Computed values

[r2SCAN] TaGa [Cmcm], (150) surface: workfunction = 3.93 eV
[r2SCAN] ZnHfZrN3 [Cm]: magnetization M = 0.00 μB per atom
[HSE06] RbNaTaNCl4 [Ama2]: computed E_g (direct) = 2.83 eV, computed SOC-corrected band gap = 2.80 eV
[HSE06] Ba2Sr2O(O2)3 [Pmma]: computed E_gap = 4.49 eV
[r2SCAN] NbMoAs2S4 [P-1], (001) surface: surface energy γ = 0.05 J/m2
[HSE06] kyanite-type Al2GeO5 [P-1]: computed E_g (direct) = 6.12 eV
[r2SCAN] KLiTh2O5 [I4/mcm], (001) surface, another cut (remark: may be polar): surface energy γ = 1.77 J/m2
[r2SCAN] Na3BN2 [P21/c]: shear modulus = 25 GPa, E = 66 GPa
[r2SCAN] Ba3Cu2ScInO5Te2 [Cmce], (010) surface: surface energy γ = 0.69 J/m2
[RPBE] MoGaAl [I41md], (001) surface: DFT-RPBE adsorption energy E_ads of H = -0.11 eV
[r2SCAN] FeB2 [Pnma]: mean atomic volume = 7.1 Å3/atom; vs experimental value: FeB2 (P6/mmm): volume 8.12 Å³/atom (diffraction)
[r2SCAN] NaU2Hf4P7 [C2/m]: formation energy from the elements = -1.29 eV per atom